{"compound": "cubic KGeI3", "method": "GGA-PBEsol", "incompressibility [GPa]": 21}
{"compound": "rutile-type SiO2", "method": "DFT-LDA", "incompressibility [GPa]": 313, "experiment": "bulk modulus 298 GPa (stishovite, isothermal, Birch-Murnaghan fit with K' = 0.7, static compression X-ray diffraction)"}
{"compound": "fluorite-type Al2Cu", "space_group": "Fm-3m", "method": "GGA-PBEsol", "incompressibility [GPa]": 103, "experiment": "Al2Cu (I4/mcm): bulk modulus 117 GPa (powder, equation of state fit)"}
{"compound": "ordered Hf0.6Zr0.4N", "space_group": "R-3m", "method": "PET-MAD-S 1.6 (machine-learned potential)", "incompressibility [GPa]": 219}
{"compound": "ScInN2", "space_group": "P-6m2", "method": "GGA-PBEsol", "incompressibility [GPa]": 158}
{"compound": "ordered Sn0.1Ge0.9", "space_group": "Imm2", "method": "PET-OMat-S (machine-learned potential)", "incompressibility [GPa]": 53}
{"compound": "Hg3S2Te", "space_group": "P3m1", "method": "r²SCAN", "incompressibility [GPa]": 49}
{"compound": "α-Ta", "method": "AM05", "incompressibility [GPa]": 213, "experiment": "bulk modulus 196.1 GPa (300 K, from single-crystal elastic constants)"}
{"compound": "Fe", "space_group": "Fm-3m", "method": "PET-OMat-S (machine-learned potential)", "incompressibility [GPa]": 107, "experiment": "Fe (Im-3m): bulk modulus 169.8 GPa (293 K, soft)"}
{"compound": "MgCd2Zn5S8", "space_group": "P3m1", "method": "SevenNet-0 (machine-learned potential)", "incompressibility [GPa]": 62}
{"compound": "CoCu4", "space_group": "P-1", "method": "PET-OMat-S (machine-learned potential)", "incompressibility [GPa]": 150}
{"compound": "zinc-blende InSb", "space_group": "F-43m", "method": "GGA-PBEsol", "incompressibility [GPa]": 43, "experiment": "bulk modulus 47 GPa (zincblende)"}
{"compound": "rock-salt PbTe", "space_group": "Fm-3m", "method": "GGA-PBE", "incompressibility [GPa]": 38, "experiment": "bulk modulus 45.6 GPa (rock salt, 0 K, ultrasonic wave velocity in single crystal)"}
{"compound": "NbW2Si6", "space_group": "C222", "method": "PET-MAD-S 1.6 (machine-learned potential)", "incompressibility [GPa]": 189}
{"compound": "TlGaSe2", "space_group": "I4/mcm", "method": "GGA-PBEsol", "incompressibility [GPa]": 33}
{"compound": "Mn3Ni3SbP2", "space_group": "P-6", "method": "SevenNet-l3i5 (machine-learned potential)", "incompressibility [GPa]": 150}
{"compound": "In2GaAlO6", "space_group": "P-6m2", "method": "MACE-MPA-0 (machine-learned potential)", "incompressibility [GPa]": 168}
{"compound": "LuB6", "space_group": "Pm-3m", "method": "DFT-LDA", "incompressibility [GPa]": 188}
{"compound": "ZrZn3", "space_group": "Pm-3m", "system": "on the lattice of ZrHg3", "method": "PET-MAD-S 1.6 (machine-learned potential)", "incompressibility [GPa]": 34}
{"compound": "ordered Zr0.4Ti0.6", "space_group": "R-3m", "method": "EAM (force field)", "incompressibility [GPa]": 106}
{"compound": "antifluorite K2Te", "method": "GGA-PBE", "incompressibility [GPa]": 13}
{"compound": "MgGa2GeN4", "space_group": "Pmm2", "method": "GGA-PBEsol", "incompressibility [GPa]": 165}
{"compound": "β-Sn3N4", "space_group": "P6_3/m", "method": "PET-OMat-S+D3(BJ) (machine-learned potential)", "incompressibility [GPa]": 112, "experiment": "Sn3N4 (Fd-3m): bulk modulus 158 GPa (powder, high-pressure X-ray diffraction in argon)"}
{"compound": "Ga3P2As", "space_group": "I-4m2", "method": "GGA-PBEsol", "incompressibility [GPa]": 80}